compound  symmetry  method  remark  result  lab value
CoCsO2  P4/nmm  r2SCAN  not the ground state  maximum spin magnetic moment on a single atom 2.797 μB  CoCsO2 (Cmce): ordered moment = 2.628 μB (for Co, 300 K, neutron powder diffraction)
Sr2Mg2PdPtSi4  C222  PET-OMat-S (machine-learned potential)  without LO-TO splitting  top zone-centre optical mode 378 1/cm  -